{"compound": "Ni₅Pd₃", "space_group": "I4/mmm, No. 139", "system": "(001) in-plane biaxial strain of -1%", "method": "MEAM (force field)", "volume [Å³/atom]": 12.6}
{"compound": "Ba₂O₆PbSn", "space_group": "Fm-3m, No. 225", "system": "(001) in-plane biaxial strain of -2%", "method": "HSE06", "theoretical band gap [eV]": 0.70}
{"compound": "SSeZr", "system": "ultrathin sheet", "method": "PBE+SOC", "ionization energy [eV]": 5.71}
{"compound": "HfO₆PbSr₂", "space_group": "Pmm2, No. 25", "method": "PBE", "remark": "doubtful: it includes the strain energy of another functional's geometry", "energy of formation [eV/atom]": -2.48}
{"compound": "ScYAlN3", "space_group": "P3m1", "method": "MACE-MPA-0 (machine-learned potential)", "volume [Å³/atom]": 11.6}
{"compound": "AlO₈Sr₄V", "space_group": "C2/m, No. 12", "method": "PBE", "density [g/cm³]": 5.007, "mean distance to the nearest neighbour [Å]": 2.089, "lattice constant a [Å]": 13.18, "lattice constant b [Å]": 3.828, "lattice constant c [Å]": 7.644, "β of the conventional cell [°]": 106.9}
{"compound": "spinel CdIn2O4", "space_group": "Fd-3m", "method": "HSE06@PBE", "theoretical band gap [eV]": 2.26}
{"compound": "yttrium oxyselenide (Y₂O₂Se)", "space_group": "I4/mmm, No. 139", "method": "r2SCAN", "remark": "doubtful: it includes the strain energy of another functional's geometry", "energy of formation [eV/atom]": -3.42}
{"compound": "CNb₂O", "space_group": "R-3m, No. 166", "system": "uniaxially strained by +2% along [1-100]", "method": "PBEsol", "volume [Å³/atom]": 11.3}
{"compound": "hcp silver", "space_group": "P6₃/mmc, No. 194", "system": "initial structure: hcp", "method": "EAM (force field)", "shear modulus (Hill average) [GPa]": 30.09, "Young's modulus (Hill average) [GPa]": 82.38, "energy relative to the fcc structure [meV/atom]": 0.94, "Poisson's ratio (Hill average)": 0.369, "longitudinal speed of sound in a polycrystal [km/s]": 3.733, "transverse speed of sound in a polycrystal [km/s]": 1.700, "measured": "Ag (Fm-3m): shear modulus = 30.3 GPa (293 K, isotropic aggregate), longitudinal speed of sound = 3704 m/s (isotropic, derived from tabulated elastic moduli), transverse speed of sound = 1.59 km/s (293 K, isotropic solid); Ag (fcc, Fm-3m): Young's modulus = 75.8 GPa, Poisson's ratio = 0.38"}
{"compound": "manganese telluride (MnTe)", "space_group": "P6₃/mmc, No. 194", "method": "WC", "net moment [μB/atom]": 0.94}
{"compound": "tungsten disulfide (WS₂)", "system": "ultrathin sheet", "method": "PBE", "ionization energy [eV]": 5.71}
{"compound": "C₂In₂Sr₃Zr₃", "space_group": "P-4m2, No. 115", "method": "PET-OMat-S (machine-learned potential)", "energy of formation [eV/atom]": -0.06}
{"compound": "lithium metathiogermanate (Li₂GeS₃)", "space_group": "Cc, No. 9", "method": "HSE06", "theoretical smallest direct gap [eV]": 3.737}
{"compound": "R8 Ge", "space_group": "R-3", "method": "PBE", "density of states within about 0.2 eV of the Fermi level [states/eV per atom]": 0.137, "shear modulus (Hill average) [GPa]": 38.81, "Young's modulus (Hill average) [GPa]": 94.39, "energy relative to the lonsdaleite structure [meV/atom]": 124.7, "Poisson's ratio (Hill average)": 0.216, "Vickers hardness (empirical estimate) [GPa]": 5.860, "measured": "Ge (Fd-3m): shear modulus = 55.3 GPa, Poisson's ratio = 0.28; Ge (cubic, Fd-3m): Young's modulus = 130.3 GPa (298 K); Ge (diamond, Fd-3m): Knoop hardness = 800 kgf/mm² (298 K)"}
{"compound": "Ba₂F₆Sr", "space_group": "P-3m1, No. 164", "system": "+1.12% shear deformation between [0001] and [11-20]", "method": "PBEsol", "energy relative to the unstrained cell [meV/atom]": 0.201, "shear stress [GPa]": 0.322}